First-principles data

As3 Bi1 Ga4 [No. 215] was studied in PET-MAD-S 1.6 (machine-learned potential), where its volume equals 25 Å³ per atom.

Al1 Ni1 [No. 59] was studied in DFT-HSE06, where its volume equals 12 Å³ per atom. When Al1 Ni1 (Pm-3m) is measured, the volume is 11.96 Å³/atom (diffraction).

N1 Nb1 Zr2 [No. 194] was studied in DFT-r2SCAN, where its volume equals 17 Å³ per atom.

Ga1 S3 Sc1 Te1 Zn1 [No. 1] was studied in DFT-PBEsol, where its volume equals 24 Å³ per atom.